Calculated properties

PNO (space group P3₂) was studied in HSE06+BSE, where its binding energy of the first direct exciton equals 1.275 eV, its first bright exciton energy EX equals 6.251 eV and its n at 589 nm including e–h interaction equals 1.884. Within LDA, Sr2NiAuN (space group P4/mmm) is found to have a mean atomic volume of 19.5 Å3/atom. SiSSe (space group C2/m) (at 3 GPa) was studied in rVV10 (remark: without LO-TO splitting), where its ω_max(Γ) equals 551 1/cm. Within SevenNet-l3i5 (machine-learned potential), La2AsTe (space group R-3m) is found to have a formation energy per atom of -1.65 eV/atom. HgSbP (space group P3m1) was studied in PBEsol (remark: without LO-TO splitting), where its ω_max(Γ) equals 257 1/cm. Within PET-OMat-S (machine-learned potential), Ba2Ca2BiTe2Br (space group I4/mmm) is found to have a formation energy per atom of -1.50 eV/atom. Within r²SCAN+D3(BJ), SiP (space group C2/m) (ε_[010] = +1.5%, uniaxial) is found to have a maximum first-shell P–neighbour separation r_max of 2.288 Å and a mean transverse normal strain of -0.466 %. L21 FeCo₂Ga was studied in CHGNet 0.3.0 (machine-learned potential), where its mean atomic volume equals 11.7 Å3/atom. As measured, FeCo2Ga (Fm-3m) has a volume of 11.80 Å³/atom (diffraction). the tantalum tungsten tin telluride Ta₂WSnTe₈ (space group P3m1) was studied in LDA, where its mean atomic volume equals 25.9 Å3/atom. the Os-Sn compound OsSn (space group P2₁3) was studied in WC, where its mean atomic volume equals 17.2 Å3/atom. Within HSE06, ordered GeAs₀.₂₅P₀.₇₅ (space group I4mm) (remark: without LO-TO splitting) is found to have an ω_max(Γ) of 337 1/cm. the titanium nickel silicide TiNiSi₄ (space group R3̄m) (+1.5% [112̄0] uniaxial strain, lateral dimensions fixed) was studied in PET-OMat-S (machine-learned potential), where its min. optical phonon freq. at Γ (imag. as negative) equals 148.7 1/cm.